When CsGdZnTe3 (space group Cmcm) is calculated with r2SCAN+rVV10, the volume is 36.0 Å³/atom. In the lab, it shows a volume of 35.98 Å³/atom (153 K, diffraction).
We ran r2SCAN+rVV10 on VW2Se2S4 (space group P3m1) and found that its volume is 19.4 Å³/atom.
We ran r2SCAN on GaF3 (space group Cmcm) and found that its volume is 13.5 Å³/atom. Experiment gives GaF3 (R-3c) a volume of 11.77 Å³/atom (293 K, diffraction).
When Ba2Ag(PO4)2 (space group C2/m) is calculated with r2SCAN, the volume is 16.7 Å³/atom.
We ran r2SCAN+U on BaMnGaF7 (space group C2/c) and found that its volume is 13.3 Å³/atom. Measurements on it find a volume of 13.45 Å³/atom (293 K, diffraction).
We ran r2SCAN on KPO2NH (space group R-3) and found that its volume is 13.0 Å³/atom.
When Ba2Mn(PO4)2 (space group P2_1/c) is calculated with r2SCAN+U, the volume is 15.0 Å³/atom. Experiment gives it a volume of 14.89 Å³/atom (diffraction).
We ran r2SCAN on half-Heusler YNiBi and found that its volume is 22.4 Å³/atom.
When Chevrel-phase CuMo3S4 (space group P-1) is calculated with r2SCAN, the volume is 17.1 Å³/atom.
When BaCa2Ti2H14 (space group I4/mmm) is calculated with r2SCAN, the volume is 9.7 Å³/atom.
We ran r2SCAN+rVV10 on ordered MgTe0.8Se0.2 (space group P3m1) and found that its volume is 31.9 Å³/atom.
We ran r2SCAN on ZnSc2O4 spinel and found that its volume is 11.9 Å³/atom.
When K2Sb4S7 (space group C2/c) is calculated with r2SCAN+rVV10, the volume is 26.9 Å³/atom. Measurements on K2Sb4S7 (C2/c) find a volume of 27.20 Å³/atom (diffraction).
When barylite-1O (BaBe2Si2O7) is calculated with r2SCAN, the volume is 11.2 Å³/atom. Measurements on BaBe2Si2O7 (Pmn21) find a volume of 11.17 Å³/atom (diffraction).
We ran r2SCAN on BeZnGe2As4 (space group I-42m) and found that its volume is 21.1 Å³/atom.
We ran r2SCAN on Na2SiO3 (space group Cmc2_1) and found that its volume is 12.7 Å³/atom. Measurements on Na2SiO3 (Cmc21) find a volume of 12.58 Å³/atom (diffraction).
We ran r2SCAN on CsNaTiO3 (space group Cmcm) and found that its volume is 15.8 Å³/atom.
When KLi2As (space group Pmmn) is calculated with r2SCAN, the volume is 23.3 Å³/atom.
We ran r2SCAN+rVV10 on CrGeSe3 (space group R-3) and found that its volume is 22.5 Å³/atom.
We ran r2SCAN on cubic SrF2 and found that its volume is 16.2 Å³/atom. In the lab, it shows a volume of 15.54 Å³/atom (diffraction).
We ran r2SCAN on Ag2MgGeO4 (space group I-4) and found that its volume is 13.7 Å³/atom.
We ran r2SCAN on Ba7Cl2F12 (space group P-6) and found that its volume is 19.4 Å³/atom.
When EuIBr (space group Pnma) is calculated with r2SCAN+rVV10, the volume is 31.9 Å³/atom. Experiment gives it a volume of 32.41 Å³/atom (293 K, diffraction).
When CuPdF4 (space group P2_1/c) is calculated with r2SCAN, the volume is 13.1 Å³/atom.
We ran r2SCAN+rVV10 on BiAlBr6 (space group P-1) and found that its volume is 32.5 Å³/atom. In the lab, it shows a volume of 33.22 Å³/atom (diffraction).
We ran r2SCAN+U+rVV10 on Mo2O5 (space group Pmmn) and found that its volume is 13.6 Å³/atom.
We ran r2SCAN on BaSr2V2O8 (space group R-3m) and found that its volume is 14.5 Å³/atom.
When FeP2O7 (space group P2_1/m) is calculated with r2SCAN+U, the volume is 14.1 Å³/atom.
We ran r2SCAN on Y10Mn13C18 (space group I-43m) and found that its volume is 12.8 Å³/atom.
We ran r2SCAN on Na3AlAs2 (space group Ibam) and found that its volume is 24.1 Å³/atom.
We ran r2SCAN on Ba2LaCu2TaO8 (space group P4/mmm) and found that its volume is 13.6 Å³/atom. In experiments on Ba2LaCu2TaO8 (P4/mmm), the volume is 13.55 Å³/atom (diffraction).
We ran r2SCAN+U+rVV10 on VBr3 (space group P-1) and found that its volume is 27.5 Å³/atom.